Calculated properties

1. Al₆P₂As₃Sb (Cm, monoclinic): DFT-PBE mean atomic volume 23.5 Å³ per atom
2. β-silicon carbide: DFT (LDA) mean atomic volume 10.1 Å³ per atom; vs experiment: volume 10.35 Å³/atom (diffraction)
3. LiInSn₂O₆ (Pmm2, orthorhombic), (001) biaxial strain, ε = -1%: MACE-MPA-0+D3(BJ) (machine-learned potential) mean atomic volume 13.8 Å³ per atom
4. Ti₃Ta₂Nb₂N₇ (R3m, rhombohedral), under 6 GPa: PET-OMAD-S (machine-learned potential) mean atomic volume 9.8 Å³ per atom
5. PtNi₃ (Cmmm, orthorhombic): DFT-PBE mean atomic volume 12.3 Å³ per atom
6. magnesium germanium nitride (MgGeN₂) (P3m1, trigonal): LAK mean atomic volume 12.2 Å³ per atom
7. zirconium titanate (ZrTiO₄) (R3̄m, rhombohedral): MACE-MPA-0 (machine-learned potential) mean atomic volume 10.4 Å³ per atom
8. tetragonal barium titanium oxide: r2SCAN+SOC mean atomic volume 13.0 Å³ per atom; vs experiment: volume 12.86 Å³/atom (diffraction)
9. Ba₂Sn₂Se₃Te₃ (P6̄m2, hexagonal), under 2 GPa: DFT-PBE mean atomic volume 31.7 Å³ per atom
10. NbWMo₂ (Fm3̄m, cubic): SevenNet-0 (machine-learned potential) mean atomic volume 16.5 Å³ per atom
11. SnReTe₄ (P3m1, trigonal): rev-vdW-DF2 mean atomic volume 28.4 Å³ per atom
12. Ge7Si3 (R3m), +0.8% biaxial strain in the (10-10) plane: Tersoff (force field) mean atomic volume 22.1 Å³ per atom
13. CdHgS₂ (R3m, rhombohedral), ε_[112̄0] = -0.5%, uniaxial: PET-MAD-S 1.6 (machine-learned potential) mean atomic volume 25.7 Å³ per atom
14. monoclinic GaAlO₃ (C2/m, monoclinic): SevenNet-l3i5 (machine-learned potential) mean atomic volume 10.4 Å³ per atom
15. ZrSi₇C₈ (P3m1, trigonal): GFN1-xTB (tight binding) mean atomic volume 12.0 Å³ per atom
16. ST12 germanium: MACE-MPA-0 (machine-learned potential) mean atomic volume 22.0 Å³ per atom; vs experiment: volume 20.45 Å³/atom (diffraction)
17. wurtzite zinc(II) sulfide, ε_[11̄00] = -1.5%, uniaxial: Stillinger-Weber (force field) mean atomic volume 19.7 Å³ per atom; vs experiment: unstrained ZnS (P63mc): volume 19.81 Å³/atom (diffraction)
18. PtCuAl₄ (P4/mmm, tetragonal): EAM (force field) mean atomic volume 17.4 Å³ per atom
19. CaZn₂Si₂ (Imm2, orthorhombic): DFT-PBE mean atomic volume 18.5 Å³ per atom
20. CaPbZrNbO6 (P4mm), at 5 GPa: DFT-PBEsol mean atomic volume 13.2 Å³ per atom
21. TaNbW₂C₄ (P2/m, monoclinic), (100) biaxial strain, ε = +1%: DFT-r2SCAN mean atomic volume 10.9 Å³ per atom
22. AuCdSn₂ (P3̄m1, trigonal), (101̄0) biaxial strain, ε = -3%: PET-OMat-S (machine-learned potential) mean atomic volume 26.0 Å³ per atom
23. silicon dioxide (SiO₂) (P1, triclinic): rigid-ion Morse (force field) mean atomic volume 17.9 Å³ per atom; vs experiment: volume 14.74 Å³/atom (diffraction)
24. Nb₂CrN₃ (P6̄m2, hexagonal): SevenNet-l3i5 (machine-learned potential) mean atomic volume 10.2 Å³ per atom